Calculated properties

Formula	Symmetry	System	Functional	Remark	Result	observed
layered LiNbO2	-	-	GW (G0W0@PBE)	-	computed direct band gap 2.415 eV	-
Mg2NF	P-3m1	-	PBE	doubtful: the gap is so narrow that the bands may be inverted	harmonic average of the effective mass of holes over crystal directions 0.319 mₑ	-
Bi2O2Se	I4/mmm	ε_[001] = +1.5%, uniaxial	PBEsol	-	cell volume per atom 18.9 Å³/atom	unstrained Bi2O2Se (I4/mmm): volume = 18.49 Å³/atom (diffraction)
HfVO4	Pmmn	at 8 GPa	PBEsol	-	magnetic moment 0.17 μ_B/atom	-
InSb	Immm	-	PBEsol	-	unit cell dimension a 3.169 Å; b 5.565 Å; lattice parameter c 5.990 Å; density ρ 7.437 g/cm3; average distance from each atom to its closest neighbor 2.995 Å; shortest bond length from Sb to its first coordination sphere 2.995 Å	a = 3.18 Å (synchrotron X-ray diffraction, on the paper's own axes); InSb (cubic -43m, F-43m): density = 5770 kg/m³, or 5.77 g/cm³
NbTi3O8	P63mc	-	rev-vdW-DF2	-	computed band-gap energy 0.00 eV	-
NiInSi	I4mm	-	PW91	-	DOS near EF (about ±0.2 eV) 0.538 states/eV per atom; mean Fermi speed 7.794 10⁵ m/s	-
Sc2AlN3	R3	-	PBE	without LO-TO splitting	top zone-centre optical mode 682 cm^-1	-
Pb2NbZrO6	Fm-3m	-	optB86b-vdW	-	DOS near EF (about ±0.2 eV) 0.409 states/eV per atom	-
NbPBr	P-6m2	-1.5% biaxial strain in the (0001) plane, other dimensions held	PBE+D3(BJ)	-	computed band-gap energy 0.00 eV	-
lonsdaleite (C)	P63/mmc	-	LDA	-	density ρ 3.592 g/cm3; average distance from each atom to its closest neighbor 1.528 Å; unit cell dimension a 2.488 Å; lattice parameter c 4.144 Å; mean distance d_avg of the 4 nearest atoms from the C site 1.534 Å	a = 2.518, c = 4.178 Å (polycrystal, XRD); C (phase not stated): density = 3.52 g/cm³ (denser of two forms listed)
AgGaSe2	Ama2	-	PBE+D4	-	computed band-gap energy 0.00 eV	AgGaSe2 (I-42d): band gap = 1.83 eV